Zr2V4Mo2Si3Ge [C2] by PET-OMAD-S (machine-learned potential) => G_Hill 87.03 GPa, modulus of elasticity (Hill average) 221.9 GPa, ν_VRH 0.275, longitudinal wave velocity of the polycrystalline aggregate 6.411 km/s, polycrystalline shear wave velocity 3.573 km/s, θ_D^el 481.1 K
Ti3Ag3Au [Cmmm], -1.6% biaxial strain in the (010) plane by r2SCAN => net magnetization 0.1 μB/atom
Co2PdPt4 [I4mm] by MACE-MPA-0 (machine-learned potential) => incompressibility 235 GPa
TaSeS [Pm] by rev-vdW-DF2 => electronic density of states near the Fermi level (within about 0.4 eV) 0.532 states/eV per atom
1T-PtS2 [P-3m1] by rev-vdW-DF2 => atomic volume 18 Å³/atom [lab value: volume 18.26 Å³/atom (diffraction)]
AsRhF6 [R-3] by PBEsol => atomic volume 13 Å³/atom
NbPdAg [I4mm] by WC => atomic volume 16 Å³/atom
C22H10Cl4N2 [P-1], at 2 GPa by DD-RSH-CAM => theoretical min. direct gap 2.849 eV
Zr2TiCu3 [P4/mmm] by SevenNet-l3i5 (machine-learned potential) => incompressibility 121 GPa
In2AlPAs2 [Pm] by WC => theoretical band-gap energy 0.4 eV
Cu2PtNiAl4 [Pmmm] by HSE06 (remark: doubtful: it includes the strain energy of another functional's geometry) => relative energy E_rel (reference: P4/mmm ordering) 11.10 meV/atom
HfZrPtS6 [Cm], at the lattice parameters of HfZrPtSe6 by r2SCAN+rVV10 => incompressibility 15 GPa
Nb2WReS8 [Pmm2] by LDA (remark: doubtful: it includes the strain energy of another functional's geometry) => enthalpy of formation -1.0 eV per atom
Lu2S3 [R-3m], on the lattice of Sc2S3 by r2SCAN+D3(BJ) => median photon energy of the optical transitions 5.848 eV
I [I4/mmm], at 6 GPa by HSE06+D3(BJ) => theoretical band-gap energy 0.0 eV [lab value: I (phase not stated) at ambient pressure: band gap 1.3 eV (approximate)]
Sn2GeSe6, sheet, biaxial in-plane strain ε = +0.5% by PBEsol => theoretical band-gap energy 0.4 eV
Ba3Sr5Ti8O24 [P4/mmm] by PBEsol => theoretical band-gap energy 1.8 eV
Ni2GaS3 [Cm] by r2SCAN => enthalpy of formation -0.6 eV per atom
Pt7Pd2 [P-62m] by PET-OMat-S (machine-learned potential) (remark: without LO-TO splitting) => highest phonon wavenumber at q = 0 (without LO–TO splitting) 184 cm^-1
ZnTa2O6 [P42/mnm] by PBEsol (remark: without LO-TO splitting) => highest phonon wavenumber at q = 0 (without LO–TO splitting) 878 cm^-1
Mn2Ru2PdPt5Ni6 [Fmm2] by PBEsol => atomic volume 13 Å³/atom
Mg2Cd5STe6 [Cm], -2% [010] uniaxial strain by PBEsol => theoretical min. direct gap 0.829 eV
Hf4ZrSe10, sheet, +1.5% biaxial strain in its plane by r2SCAN => mean nearest-neighbor separation 2.688 angstrom, distance between the outermost atomic planes 3.062 angstrom, shortest center-to-vertex distance in the Zr coordination polyhedron 2.709 angstrom, longest Zr bond length in the first coordination shell 2.710 angstrom
HgFe [P4/mmm] by GAM (remark: not the ground state; doubtful) => electronic density of states near the Fermi level (within about 0.4 eV) 1.788 states/eV per atom, maximum local spin moment 3.137 μB, MAE (positive for easy axis) -0.003 meV/atom, magnetocrystalline anisotropy energy density (positive for an easy axis) -0.029 MJ/m³, M_orb for the most magnetic atomic species 0.171 μB
Zn3P2O8 [P-1], -1.5% [010] uniaxial strain by r2SCAN => theoretical band-gap energy 4.0 eV
CrHfF6 [R-3] by TM (remark: doubtful: it includes the strain energy of another functional's geometry) => enthalpy of formation -3.2 eV per atom
RbSmO2 [R-3m], +1.5% uniaxial strain along [0001], other dimensions held by r2SCAN => electronic density of states near the Fermi level (within about 0.2 eV) 1.323 states/eV per atom, average Fermi velocity 0.241 10⁵ m/s, spin polarization near the Fermi level 100 %, maximum local spin moment 4.882 μB
Ba4MgIn3 [R-3m] by PBEsol => electronic density of states near the Fermi level (within about 0.2 eV) 0.790 states/eV per atom, G_Hill 14.01 GPa, modulus of elasticity (Hill average) 35.19 GPa, elastic tensor component C11 50.26 GPa, elastic tensor component C12 14.13 GPa, elastic tensor component C13 7.82 GPa
MnCoZn2 [I4/mmm], at 3 GPa by LDA => electronic density of states near the Fermi level (within about 0.2 eV) 0.568 states/eV per atom, average Fermi velocity 4.243 10⁵ m/s, spin polarization near the Fermi level -31.67 %, maximum local spin moment 3.081 μB
Sr3Fe2PbO9 [P-3m1] by PET-OMat-S (machine-learned potential) => frequency of the lowest Γ-point optical mode (negative values denote imaginary frequencies) -100.9 cm^-1
GeS [Imma] by r2SCAN+D3(BJ) => longest Ge bond length in the first coordination shell 2.472 angstrom
Ni2AuIn [P4/mmm], (100) in-plane biaxial strain of -0.75% by TASK => electronic density of states near the Fermi level (within about 0.2 eV) 0.272 states/eV per atom, average Fermi velocity 4.607 10⁵ m/s